First-principles data

| crystal | space group | case | functional | remark | result | observed |
|---|---|---|---|---|---|---|
| Nb₃Ta₃Si₂ | R32 | - | DFT-r2SCAN | - | electronic density of states near the Fermi level (within about 0.2 eV) 1.087 states/eV per atom | - |
| MoWGe₂Si₂ | Cmmm | - | DFT-PBE | - | electronic density of states near the Fermi level (within about 0.2 eV) 0.163 states/eV per atom | - |
| SiGe | Iba2 | +3.6% biaxial strain parallel to (001) | DFT-PBE | doubtful | electronic density of states near the Fermi level (within about 0.2 eV) 0.133 states/eV per atom | - |
| Si3C | P21/m | - | DFT-PBE | - | electronic density of states near the Fermi level (within about 0.2 eV) 0.159 states/eV per atom | - |
| CaCo2As2 | I4/mmm | - | DFT-r2SCAN | - | electronic density of states near the Fermi level (within about 0.2 eV) 0.434 states/eV per atom; spin polarisation in the vicinity of the Fermi level 14.69 %; highest spin moment of any atom 0.854 μ_B | ordered moment = 0.37 μB (for Co, 10 K, saturation magnetisation) |
| Hf₂CN | Pmmn | -2.4% biaxial strain parallel to (100) | DFT-PBE | - | electronic density of states near the Fermi level (within about 0.2 eV) 0.198 states/eV per atom; energy difference ΔE with respect to the unstrained lattice 27.10 meV/atom; average in-plane stress (σxx + σyy)/2 (tensile > 0) -14.93 GPa | - |
| D03 GaMn₃ | - | uniaxial strain ε = +4.5% along [110] | DFT-PBEsol | - | electronic density of states near the Fermi level (within about 0.2 eV) 0.839 states/eV per atom; average vF 1.816 10⁵ m/s; highest spin moment of any atom 2.582 μ_B; energy difference ΔE with respect to the unstrained lattice 6.993 meV/atom; σ_uniaxial (tensile > 0) 7.605 GPa | unstrained GaMn3 (D0_22, I4/mmm): ordered moment = 3.29 μB (for Mn, 2b site, total magnitude, tilted 21 deg from c-axis, neutron diffraction) |
| Ge2SbGaTe5 | P3m1 | - | LAK | - | electronic density of states near the Fermi level (within about 0.2 eV) 0.253 states/eV per atom | - |
| TiN | - | - | DFT-PBEsol | - | electronic density of states near the Fermi level (within about 0.2 eV) 0.401 states/eV per atom; average vF 7.365 10⁵ m/s; Drude plasma energy ħω_p averaged over directions 7.916 eV; ρ0λ averaged over transport directions 5.962 10⁻¹⁶ Ω m² | plasma energy = 7 eV |
| TiSSe | - | sheet | DFT-PBE | - | electronic density of states near the Fermi level (within about 0.2 eV) 0.229 states/eV per atom; mean in-plane stiffness (2D Young's modulus) 62.35 N/m | - |
| Al₆ZnPd | Pmmm | uniaxial [100] strain of -3%, laterally clamped | DFT-PBE | - | electronic density of states near the Fermi level (within about 0.2 eV) 0.336 states/eV per atom; energy difference ΔE with respect to the unstrained lattice 6.186 meV/atom; σ_uniaxial (tensile > 0) -4.098 GPa | - |
| Mn₂SeTe | P4̄m2 | - | DFT (LDA) | not the ground state; doubtful | electronic density of states near the Fermi level (within about 0.2 eV) 0.559 states/eV per atom; spin polarisation in the vicinity of the Fermi level -37.08 % | - |